Compound & Space group & System & Theory & Volume per atom [Å3/atom] & lab value \\
\hline
CaAl2Si2-type BaCd2As2 & P-3m1 & - & PET-OMAD-S (machine-learned potential) & 26.8 & - \\
CuPt-ordered In0.5Ga0.5P & - & - & PET-OMat-S (machine-learned potential) & 23.6 & - \\
gallium(III) arsenide & - & at 4 gigapascals & PET-OMat-S+D3(BJ) (machine-learned potential) & 21.8 & GaAs (F-43m) at ambient pressure: volume 22.59 Å³/atom (diffraction) \\
ordered YCd0.5Hg0.5 & P4/mmm & - & DFT (PBEsol) & 24.8 & - \\